1. Pd<sub>3</sub>P [Pnma], (010)-oriented surface, t<sub>film</sub> = 7.4 Å: PW91 calculated band gap 0.00 eV [lab value: bulk Pd3P (Fe3C type, oP16, Pnma): band gap = 0 eV (a metal, no gap)]
2. Cd<sub>2</sub>Ba<sub>3</sub>Sb<sub>4</sub> [C2/m]: DFT (PBE) E<sub>form</sub> -0.78 eV/atom
3. In<sub>4</sub>Se<sub>3</sub>S [Pm-3m]: DFT (PBEsol) bulk modulus B<sub>0</sub> 60 GPa
4. CaMgSi, (010) film, about 9 Å thick, with Na for the outermost Mg: DFT (PBE) average DOS within approximately ±0.2 eV of the Fermi level 0.591 states/eV per atom
5. TiHfSi<sub>4</sub> [Amm2], (010)-oriented surface, t<sub>film</sub> = 7.2 Å: r2SCAN meta-GGA average DOS within approximately ±0.2 eV of the Fermi level 0.600 states/eV per atom
6. shandite-type Pb<sub>2</sub>Ni<sub>3</sub>Se<sub>2</sub>: MS2 (remark: doubtful) average DOS within approximately ±0.4 eV of the Fermi level 0.482 states/eV per atom
7. In3Ga3Se2Te4 [Cm]: r2SCAN+D3(BJ) harmonic average of the effective mass of holes over crystal directions 0.410 m_e
8. Ga<sub>2</sub>AlP<sub>2</sub>As [Imm2], oxygen at the phosphorus position (OP) (next to 2 Al and 2 Ga), 1-in-10 replacement: DFT (PBE) length of lattice vector a 3.889 angstrom, b 3.947 angstrom, c lattice constant 16.71 angstrom, avg. dopant–NN distance (4 neighbors) 2.266 angstrom, ΔV<sub>atom</sub>/V<sub>atom</sub> -1.717 %
9. Li3PSe2S2 [Fmm2]: DFT-LDA D<sub>calc</sub> 2.874 g/cc, average nearest-neighbor distance 2.219 angstrom, length of lattice vector a 7.982 angstrom, b 8.033 angstrom, c lattice constant 9.870 angstrom, ⟨d<sub>NN</sub>⟩ for S 2.050 angstrom
10. Mo<sub>2</sub>WS<sub>6</sub>, neutral tungsten vacancy (VW) in a sheet, 36-atom simulation cell, with respect to the elemental phases: DFT-LDA (remark: doubtful: it includes the strain energy of another functional's geometry) energy of formation 7.52 eV
11. SnLa<sub>3</sub> [Pm-3m], (111)-oriented surface, t<sub>film</sub> = 5.8 Å: DFT (PBE) surface energy σ 0.72 J/m2
12. rocksalt LiCl, (001)-oriented surface, t<sub>film</sub> = 12.9 Å: HSE06 hybrid DFT CBM depth below vacuum 1.01 eV
13. CeB<sub>6</sub> [Pm-3m], (111)-oriented surface, t<sub>film</sub> = 4.7 Å: DFT-LDA (remark: doubtful: it includes the strain energy of another functional's geometry) surface energy σ 2.02 J/m2
14. ZnGaInO<sub>4</sub> [R3m], (11-20)-oriented surface, t<sub>film</sub> = 6.6 Å: AM05 CBM depth below vacuum 4.50 eV
15. ScInGa2O6 [P-3m1]: HSE06 hybrid DFT calculated widest band gap in the vicinity of the Fermi level 3.846 eV, calculated E<sub>LUMO</sub> − E<sub>HOMO</sub> 3.846 eV
16. YB<sub>2</sub>C<sub>2</sub> [P4/mbm], (101)-oriented surface, t<sub>film</sub> = 10.2 Å: r2SCAN meta-GGA (remark: doubtful: it includes the strain energy of another functional's geometry) surface energy σ 1.96 J/m2
17. CdMgSSe [P3m1]: HSE06@PBE calculated band gap 2.19 eV
18. Mg4GaBi [R-3m]: PET-MAD-S 1.6 (machine-learned potential) mean atomic volume 25.0 Å³/atom
19. Ga<sub>2</sub>ZnLi<sub>5</sub>Na [Cm]: DFT (PBEsol) E<sub>form</sub> -0.12 eV/atom
20. NiAs-type CrTe [P63/mmc], (11-20) surface, 4.0 Å film: DFT (PBEsol) (remark: doubtful) average DOS within approximately ±0.4 eV of the Fermi level 0.814 states/eV per atom, spin polarization near the Fermi level 60.83 %
21. CoP [Pnma], (100)-oriented surface, t<sub>film</sub> = 5.0 Å: DFT (PBEsol) surface energy σ 2.46 J/m2
22. Pb2ZrTiO6 [I4/m]: MACE-MPA-0 (machine-learned potential) ω<sub>max</sub>(Γ) of the simulation cell 750.3 1/cm
23. 6R-PbI<sub>2</sub> [R-3m], free-standing 2D crystal, thickness 1 layer: rev-vdW-DF2 calculated band gap 2.53 eV [lab value: PbI2 (P63mc): optical gap = 2.58 eV (nanostructure, 3 layers, 3 nm, 4 K, exciton photoluminescence peak wavelength)]
24. SnSi [I-4m2]: SevenNet-0 (machine-learned potential) mean atomic volume 22.2 Å³/atom